Calculations on Hf₂Ti₂Al₃ (P6/mmm, no. 191) with BLYP yield a mean density of states in a window of roughly ±0.2 eV centred on E_F of 0.580 states/eV per atom.

With hybrid DFT (HSE06), we obtain for ordered Mg₀.₂Cd₀.₈S₀.₄Se₀.₆ (R3m, no. 160) (with the lattice vectors of MgZn₄S₂Se₃) a calculated VBM–CBM gap of 1.97 eV.

Calculations on L11 CuNi (R-3m) with hybrid DFT (HSE06) (remark: doubtful) yield a total magnetic moment per atom of 0.53 Bohr magnetons per atom.

With DFT (PBEsol), we obtain for In₄NPAs₂ (P3m1, no. 156) an E_form of 0.01 eV/atom.

With HISS, we obtain for As₂OS₂ (Cmc2₁, no. 36) a calculated VBM–CBM gap of 2.19 eV.

Calculations on YPb₂BiO₆ (C2/m, no. 12) (with the lattice vectors of YPb₂SbO₆) with DFT (r2SCAN) yield a calculated lowest direct band-gap energy E_dir of 2.210 eV.

With DFT (PBEsol), we obtain for ordered Hf₀.₅Zr₀.₅Pd₂ (F4̄3m, no. 216) a mean density of states in a window of roughly ±0.2 eV centred on E_F of 0.931 states/eV per atom.

Calculations on Ti₂GaGe₃ (Amm2, no. 38) with DFT (r2SCAN) yield an E_form of -0.46 eV/atom.

Calculations on Pb₃Sn₂SeTe₄ (I4mm, no. 107) (+2.4% uniaxial strain parallel to [100]) with DFT (PBEsol) (remark: without LO-TO splitting) yield a highest phonon wavenumber at q = 0 (without LO–TO splitting) of 121 cm⁻¹.

With DFT (PBEsol), we obtain for ordered Sr₀.₅Ca₀.₅O (P4/mmm, no. 123) an average volume per atom of 15.3 Å^3/atom.

With vdW-DF3-opt1, we obtain for calcium telluride (CaTe) (P6₃/mmc, no. 194) (+0.5% uniaxial strain parallel to [11̄00]) a calculated VBM–CBM gap of 1.48 eV. Measurements on unstrained CaTe (Fm-3m) find an optical gap of 4.1 eV.

With DFT (r2SCAN), we obtain for ZrInZn₂ (P4/mmm, no. 123) a mean density of states in a window of roughly ±0.2 eV centred on E_F of 0.326 states/eV per atom, a free-carrier plasma energy averaged over all directions of 4.727 eV, a free-carrier plasma energy in the ab plane of 4.594 eV, a c-axis unscreened plasma energy of 4.981 eV, a ⟨ρλ⟩ (orientational average) of 16.78 10⁻¹⁶ Ω m² and a basal-plane ρλ of 18.54 10⁻¹⁶ Ω m².

Calculations on VTaP₂ (Imm2, no. 44) with r2SCAN+D3(BJ)-ATM yield a mean density of states in a window of roughly ±0.2 eV centred on E_F of 0.212 states/eV per atom and an average Fermi velocity of 2.688 10⁵ m/s.

Calculations on Mo₃As₂P (P6̄2c, no. 190) with DFT (PBEsol) yield a calculated VBM–CBM gap of 0.00 eV.

With rigid-ion Morse (force field), we obtain for TiGeO₄ (F4̄3m, no. 216) an average volume per atom of 22.0 Å^3/atom.

Calculations on Co₂LiSn (Fm3̄m, no. 225) with RPA@PBEsol (remark: doubtful: it includes the strain energy of another functional's geometry) yield an E_form of -0.03 eV/atom.

With DFT (r2SCAN), we obtain for K₂Li₂HfSe₄ (C2/m, no. 12) (remark: without LO-TO splitting) a highest phonon wavenumber at q = 0 (without LO–TO splitting) of 429 cm⁻¹.

Calculations on Rb₃Al₂GaBi₃H₃ (R3, no. 146) (+3% uniaxial strain parallel to [11̄00]) with hybrid DFT (HSE06) yield a calculated VBM–CBM gap of 0.66 eV.

With DFT (r2SCAN), we obtain for Hf₂Nb₄CN₅ (P3m1, no. 156) a mean density of states in a window of roughly ±0.4 eV centred on E_F of 0.363 states/eV per atom.

Calculations on TiSi₄C₅ (R3m, no. 160) with DFT (PBEsol) yield an effective mass of electrons of 1.08 m0.

With DFT (PBEsol), we obtain for Li3Sr3P2Sb (P-62m) an average volume per atom of 23.2 Å^3/atom.

Calculations on PtAg3 (Pm-3m) (+2% uniaxial strain along [001], other dimensions held) with hybrid DFT (HSE06) yield a calculated VBM–CBM gap of 0.00 eV.

With DFT (r2SCAN), we obtain for LaPdInGa₂ (I4̄m2, no. 119) a mass density of 7.890 g/cm3, an average nearest-neighbor distance of 2.720 Å, an a-axis lattice constant of 4.343 Å, a lattice constant c of 11.15 Å and an average In-site bond length (4 nearest neighbors) of 2.667 Å.

Calculations on MgYNO (Pmc2₁, no. 26) with DFT (PBEsol) (remark: without LO-TO splitting) yield a highest phonon wavenumber at q = 0 (without LO–TO splitting) of 524 cm⁻¹.

Calculations on ordered Mg₀.₂₅Cd₀.₂₅Hg₀.₂₅Zn₀.₂₅O (Cm, no. 8) with hybrid DFT (HSE06) yield a calculated VBM–CBM gap of 1.14 eV.

Calculations on cubic antiperovskite Mg₃NP with GAM yield an average volume per atom of 14.6 Å^3/atom.

With DFT (r2SCAN), we obtain for Cu₂AgAl₃ (P4/mmm, no. 123) a mean density of states in a window of roughly ±0.2 eV centred on E_F of 0.313 states/eV per atom, a free-carrier plasma energy averaged over all directions of 7.401 eV, a free-carrier plasma energy in the ab plane of 7.432 eV, a ⟨ρλ⟩ (orientational average) of 9.298 10⁻¹⁶ Ω m² and a basal-plane ρλ of 9.115 10⁻¹⁶ Ω m².

With DFT (PBEsol), we obtain for HfTi3Cu2 (P4mm) a lowest Γ-point phonon frequency excluding acoustic modes (imaginary reported as negative) of 88.35 cm⁻¹, a basal-plane ρ_e-ph at room temperature of 32.31 μΩ cm, an e-ph resistivity at room temperature (I ∥ c) of 42.84 μΩ cm, a λ_e-ph of 0.314 and an electronic MFP λ_e (T = 300 K) of 5.818 nm.

With DFT (PBEsol), we obtain for CsAuH₂ (R3̄m, no. 166) (remark: doubtful: it relaxed to a cell whose proportions differ from the given one's by over 8%) a m_h* (harmonic average over directions) of 1.043 m0, a G_VRH of 1.52 GPa, an E_VRH of 4.29 GPa, a C11 of 14.99 GPa and a C12 of 9.37 GPa.

Calculations on Mg5S2Te3 (I-4m2) (+1.8% shear strain between [110] and [001]) with OFR2 yield a calculated VBM–CBM gap of 2.61 eV.

With rev-vdW-DF2, we obtain for Pb₂Te₃ (R3̄m, no. 166) a mean density of states in a window of roughly ±0.2 eV centred on E_F of 0.850 states/eV per atom.

With DFT (r2SCAN), we obtain for SrZnInAl₂ (Imm2, no. 44) (with the lattice vectors of SrZnInGa₂) an electron-phonon resistivity at 300 K of 12.9 μΩ cm.